DFT results

With r2SCAN meta-GGA, we obtain for CuIn3Sb2S2 (space group P-4m2) a volume per atom of 28 Å3/atom.
With PET-OMat-S (machine-learned potential), we obtain for Cd3STe2 (space group Imm2) a volume per atom of 33 Å3/atom.
With DFT-LDA, we obtain for Cu2CdGeTe4 (space group I-42m) (+2.4% biaxial strain in the (001) plane) a volume per atom of 28 Å3/atom.
With r2SCAN meta-GGA, we obtain for zinc metasilicate ilmenite (-1% equibiaxial strain in (10-10)) a volume per atom of 9 Å3/atom. As measured, unstrained ZnSiO3 (C2/c) has a volume of 11.05 Å³/atom (diffraction).
With DFT (PBEsol), we obtain for Sr2CdGeN (space group P21/m) (-1% biaxial strain in the (001) plane) a volume per atom of 24 Å3/atom.
Calculations on FeCo5Zn2 (space group I4/mmm, #139) with MACE-MPA-0 (machine-learned potential) yield a volume per atom of 12 Å3/atom.
With AM05, we obtain for Ba2Cd4InSi3 (space group P-4m2, #115) a volume per atom of 24 Å3/atom.
Calculations on Na2ZnSnSe4 (space group I-42m, #121) (at a pressure of 4 GPa) with revTPSS yield a volume per atom of 21 Å3/atom.
Calculations on C2H5F6N2Sb (space group P21/c, #14) with PET-MAD-S 1.6+D3(BJ) (machine-learned potential) yield a volume per atom of 11 Å3/atom. In the lab, it shows a volume of 11.39 Å³/atom (143 K, diffraction).
With DFT (PBEsol), we obtain for Ca3N2 (space group C2/m) a volume per atom of 17 Å3/atom.
With r2SCAN meta-GGA, we obtain for Pd2AgCu2In (space group P-6m2, #187) (at a pressure of 12 GPa) a volume per atom of 14 Å3/atom.
With rev-vdW-DF2, we obtain for Al2SeS (space group P-3m1) a volume per atom of 24 Å3/atom.
Calculations on Al2PAs (space group P-3m1, #164) with GFN1-xTB (tight binding) yield a volume per atom of 17 Å3/atom.
Calculations on Pb2CrWO6 (space group Fm-3m, #225) (under uniaxial strain of +0.8% in the [110] direction) with r2SCAN meta-GGA yield a volume per atom of 12 Å3/atom.
Calculations on Lu6Zn4CdSi (space group Cmmm, #65) with DFT (PBEsol) yield a volume per atom of 20 Å3/atom.
Calculations on HfIrCu (space group Cmcm, #63) with SevenNet-0 (machine-learned potential) yield a volume per atom of 16 Å3/atom.
Calculations on Ta2W3Mo2 (space group R-3m) with EAM (force field) yield a volume per atom of 16 Å3/atom.
With r2SCAN meta-GGA, we obtain for CuInSnTeSe3 (space group P1, #1) (under uniaxial strain of -2.4% in the [010] direction) a volume per atom of 28 Å3/atom.
Calculations on C5H6O2 (space group P21/c) with PET-OMAD-S+D3(BJ) (machine-learned potential) yield a volume per atom of 8 Å3/atom. In the lab, it shows a volume of 9.14 Å³/atom (163 K, diffraction).
With r2SCAN meta-GGA, we obtain for Nb2MoRu4Ag (space group P4/mmm) a volume per atom of 15 Å3/atom.
With vdW-DF-cx, we obtain for TiAg2Al5 (space group I4/mmm, #139) a volume per atom of 16 Å3/atom.
Calculations on anti-CdCl2-type cesium oxide (space group R-3m, #166) with SCAN yield a volume per atom of 34 Å3/atom. When it is measured, the volume is 33.10 Å³/atom (diffraction).
With r2SCAN meta-GGA, we obtain for Ni8PdAuSn2 (space group P-1, #2) a volume per atom of 13 Å3/atom.
Calculations on Pd5Cu4 (space group I4/mmm) (+2% biaxial strain in the (100) plane) with PET-MAD-S 1.6 (machine-learned potential) yield a volume per atom of 14 Å3/atom.
With SevenNet-0 (machine-learned potential), we obtain for alpha-PbO2-type GeO2 (space group Pbcn) (-2% biaxial strain in the (010) plane) a volume per atom of 9 Å3/atom. Measurements on unstrained GeO2 (P42/mnm) find a volume of 9.20 Å³/atom (diffraction).
Calculations on CsTaI6 (space group C2/m, #12) with HSE06 hybrid DFT yield a volume per atom of 52 Å3/atom.
Calculations on LaTaN2O (space group Fmmm, #69) (Fmmm symmetry prior to relaxation) with AM05 yield a volume per atom of 13 Å3/atom.
Calculations on Ag2PdO2 (space group Immm, #71) (+1% equibiaxial strain in (010)) with r2SCAN+rVV10 yield a volume per atom of 14 Å3/atom. Measurements on unstrained Ag2PdO2 (Immm) find a volume of 13.56 Å³/atom (diffraction).
Calculations on Cu6Ga (space group R-3m, #166) with r2SCAN meta-GGA yield a volume per atom of 12 Å3/atom.
Calculations on SiGe3 (space group P3m1) (-1.5% biaxial strain in the (0001) plane) with r2SCAN meta-GGA yield a volume per atom of 21 Å3/atom.
Calculations on FePO4 (space group I41/a) (at 6 GPa) with DFT (PBEsol) yield a volume per atom of 9 Å3/atom. Measurements on FePO4 (P3121) at ambient pressure find a volume of 13.66 Å³/atom (293 K, diffraction).
With PET-MAD-S 1.6 (machine-learned potential), we obtain for Mg4Sn3GeN8 (space group P1) a volume per atom of 13 Å3/atom.